[PET-MAD-S 1.6 (machine-learned potential)] monoclinic ordered Cs₁.₅Rb₀.₅CuP [Pm] (remark: without LO-TO splitting): highest optical phonon frequency at Γ = 389 cm-1
[SevenNet-l3i5 (machine-learned potential)] tetragonal AgHg₂ScSe₄ [I4̄2m] (remark: without LO-TO splitting): highest optical phonon frequency at Γ = 228 cm-1
[DFT-r2SCAN] cubic Ta₂WRu [F4̄3m] (remark: without LO-TO splitting): highest optical phonon frequency at Γ = 199 cm-1
[MACE-MPA-0 (machine-learned potential)] orthorhombic magnesium niobate [Amm2] (remark: without LO-TO splitting): highest optical phonon frequency at Γ = 917 cm-1; vs measured: MgNb2O6 (Pbcn): highest zone-centre phonon = 906.8 cm⁻¹ (powder, doped, Raman)
[DFT-PBEsol] orthorhombic MgCd₂S₃ [Cmc2₁] (remark: without LO-TO splitting): highest optical phonon frequency at Γ = 338 cm-1
[DFT-PBEsol] Ga5As3Sb2 [Imm2] (remark: without LO-TO splitting): highest optical phonon frequency at Γ = 256 cm-1
[DFT-r2SCAN] cubic SrCaPtZn [F4̄3m] (remark: without LO-TO splitting): highest optical phonon frequency at Γ = 178 cm-1
[DFT-PBEsol] orthorhombic platinum monogermanide, -0.75% biaxial strain in the (100) plane (remark: without LO-TO splitting): highest optical phonon frequency at Γ = 253 cm-1